MACE-MPA-0 (machine-learned potential) gives rhombohedral In$_{2}$PAs (space group #160) (uniaxially strained by +1% along [11-20]) an average volume per atom of 28.2 A^3/atom.

GFN1-xTB (tight binding) predicts that trigonal MoTiS$_{4}$ (space group #164) ((0001)-plane biaxial strain: +3%) (remark: doubtful: it relaxed to a cell whose proportions differ from the given one's by over 8%) has an average volume per atom of 18.4 A^3/atom.

Measurements on unstrained Cu2MnSn (Fm-3m) find a volume of 14.72 Å³/atom (diffraction). PET-OMat-S (machine-learned potential) predicts that orthorhombic Cu$_{2}$MnSn (space group #40) (uniaxially strained by +1.5% along [100]) (remark: not the ground state) has an average volume per atom of 15.0 A^3/atom.

Measurements on LiCl (Fm-3m) find a volume of 17.00 Å³/atom (diffraction). SevenNet-0 (machine-learned potential) predicts that cubic LiCl (space group #216) has an average volume per atom of 21.1 A^3/atom.

DFT-PBEsol gives Fe3ZnC (space group Pm-3m) an average volume per atom of 10.4 A^3/atom.

PET-MAD-S 1.6 (machine-learned potential) gives orthorhombic SnSi$_{7}$ (space group #25) (under 2 GPa) an average volume per atom of 21.2 A^3/atom.

In experiments on KNO3 (R3m), the volume is 15.53 Å³/atom (298 K, diffraction). DFT (LDA) predicts that rhombohedral KNO$_{3}$ (space group #155) has an average volume per atom of 15.6 A^3/atom.

GFN1-xTB (tight binding) predicts that tetragonal Si$_{3}$C (space group #115) has an average volume per atom of 16.0 A^3/atom.

WC predicts that monoclinic TaNb$_{3}$P$_{4}$ (space group #5) (uniaxially strained by +0.75% along [100]) has an average volume per atom of 15.7 A^3/atom.

MACE-MPA-0+D3(BJ) (machine-learned potential) gives rhombohedral YAlSe$_{3}$ (space group #155) an average volume per atom of 24.0 A^3/atom.

PET-OMat-S (machine-learned potential) gives rhombohedral TaNbCN (space group #160) ((11-20)-plane biaxial strain: +1.5%) an average volume per atom of 11.4 A^3/atom.

Measurements on VSi2 (P6422) find a volume of 12.82 Å³/atom (diffraction). DFT-PBE predicts that C40 VSi2 (space group P6422) has an average volume per atom of 12.8 A^3/atom.

Experimentally, Sr2CaMoO6 (P21/c) at ambient pressure has a volume of 13.79 Å³/atom (diffraction). CHGNet 0.3.0 (machine-learned potential) gives cubic Sr$_{2}$CaMoO$_{6}$ (space group #225) (under 2 GPa) an average volume per atom of 14.3 A^3/atom.

DFT-PBE gives tetragonal RbMgInP$_{2}$ (space group #115) an average volume per atom of 31.7 A^3/atom.

DFT (LDA) predicts that tetragonal LaYGa$_{2}$O$_{6}$ (space group #123) has an average volume per atom of 11.0 A^3/atom.

PBEsol+D3(BJ) gives rhombohedral In$_{2}$Te$_{2}$S (space group #166) an average volume per atom of 25.4 A^3/atom.

Experiment gives unstrained GeCrTe3 (R-3) a volume of 27.36 Å³/atom (270 K, diffraction). PBE+D3(BJ) gives GeCrTe3 (space group R-3) (+2% biaxial strain in the (0001) plane) an average volume per atom of 26.9 A^3/atom.

PBE+D3(BJ) predicts that gamma-InSe has an average volume per atom of 29.3 A^3/atom.

DFT-PBE predicts that trigonal GeSiCSn (space group #156) has an average volume per atom of 18.4 A^3/atom.

DFT-r2SCAN predicts that trigonal CoCuSbP (space group #156) has an average volume per atom of 15.6 A^3/atom.

MACE-MPA-0 (machine-learned potential) predicts that hexagonal Ti$_{2}$TaC$_{2}$Si (space group #186) ((0001)-plane biaxial strain: +2.25%) has an average volume per atom of 12.5 A^3/atom.

PBE+D3(BJ) predicts that monoclinic Hf$_{3}$SnS$_{8}$ (space group #10) has an average volume per atom of 22.0 A^3/atom.

Measurements on ScAlO3 (Pnma) at ambient pressure find a volume of 9.30 Å³/atom (283 K, diffraction). DFT-PBEsol gives rhombohedral ScAlO$_{3}$ (space group #167) (under 20 GPa) an average volume per atom of 8.6 A^3/atom.

PBE+U gives Mn3Bi2O8 (space group Cmce) an average volume per atom of 13.1 A^3/atom.